| Compound | Space group | System | Method | Remark | Theoretical band gap [eV] | experimental value |
|---|---|---|---|---|---|---|
| γ-CaSO4 | P6_222, #180 | - | HSE06 hybrid DFT | - | 7.60 | - |
| YIn3N4 | Cm | - | HSE06 hybrid DFT | - | 1.34 | - |
| HoY7O12 | I212121 | - | HSE06 hybrid DFT | 4f levels left out | 5.64 | - |
| Ag1 In3 P2 Se2 | P-4m2, #115 | - | G0W0 with spin-orbit coupling | - | 0.84 | - |
| chalcopyrite LiGaTe2 | I-42d | - | HSE06 hybrid DFT | - | 2.50 | band gap 2.41 eV |
| InSn2BrCl4 | I4/mcm | - | r2SCAN meta-GGA | - | 2.86 | - |
| In6 O12 W1 | R-3, #148 | - | G0W0 with spin-orbit coupling | - | 3.76 | - |
| hexagonal LiBeSb | - | - | HSE06+D3 | - | 1.25 | - |
| RbTbTe2 | R-3m | - | HSE06 hybrid DFT | 4f levels left out | 1.99 | - |
| N5 Nb4 | I4/m, #87 | - | r2SCAN meta-GGA | - | 0.00 | - |
| As4 S4 | C2/c, #15 | - | HSE06 hybrid DFT | - | 2.37 | As4 S4 (realgar, P21/c): band gap 2.5 eV |
| Cd1 Se1 Te1 Zn1 | R3m, #160 | - | HSE06 hybrid DFT | - | 1.65 | - |
| Cu1 S2 Sc1 | P3m1, #156 | - | HSE06 hybrid DFT | - | 1.89 | band gap 1.8 eV (optical absorption) |
| P2-NaCoO2 | - | - | r2SCANh | - | 3.24 | - |
| Nd5 P8 Th3 | R-3m, #166 | - | r2SCAN+rVV10 | 4f levels left out | 0.00 | - |
| defect chalcopyrite CdGa2Te4 | - | start: r²SCAN | GW (G₀W₀@r2SCAN) | - | 2.23 | - |
| ordered As2Te1.5S1.5 | Pmc2_1, #26 | - | HSE06+D3 | - | 0.39 | - |
| HgAs2O6 | P-31m | - | DD-r2SCANH with spin-orbit coupling | - | 3.38 | - |
| Ca3Ga3Al | C2/m | - | r2SCAN meta-GGA | - | 0.00 | - |
| CaBi2Ta2O9 | Cmc21 | - | r2SCAN meta-GGA | - | 3.45 | - |
| Cs1 O8 P3 | P-1, #2 | - | HSE06 hybrid DFT | - | 6.74 | - |
| Cu1 Ga1 S4 Sn1 | I-4, #82 | - | r2SCAN+rVV10 | - | 1.31 | - |
| B2 Ga2 O7 Sr1 | R-3c, #167 | - | HSE06 hybrid DFT | - | 5.75 | - |
| O7 Si2 V2 | P-1, #2 | - | HSE06 hybrid DFT | - | 3.24 | - |
| Ca1 Cu2 S2 | P-3m1, #164 | - | an optimally tuned hybrid with spin-orbit coupling | - | 2.65 | - |
| BaSb2O6 | Cmcm | - | HSE06 hybrid DFT | - | 3.40 | - |
| C1 Cl1 La1 N2 | P2_1/m, #11 | - | HSE06 hybrid DFT | - | 4.67 | - |
| Ge1 Te4 Zn2 | I-42m, #121 | - | HSE06 hybrid DFT | - | 1.12 | - |
| Nb1 O3 Rb1 | P4mm, #99 | - | HSEsol | - | 3.10 | - |
| O8 Si1 Zr3 | I-42m, #121 | - | r2SCANh | - | 5.45 | - |
| Ge2 O6 Pb1 | P-31m, #162 | - | HSE06 hybrid DFT | - | 1.65 | - |
| Ag2 Ba1 Se4 Si1 | I222, #23 | - | r2SCAN+rVV10 | - | 0.72 | Ag2 Ba1 Se4 Si1 (tetragonal, I-42m): band gap 1.83 eV |